Calculated properties

formula; space group; system; method; result; observed
triclinic ZnK3F6; P-1, No. 2; +3% biaxial strain in the (001) plane; HSE06; V/N 17.0 Å3/atom; -
rhombohedral CuAg3S2; R-3m, No. 166; -; LC-ωPBE; calculated band gap 7.18 eV; CuAg3S2 (I41/amd): optical gap 1.05 eV (at room temperature, by diffuse reflectance, on a powder)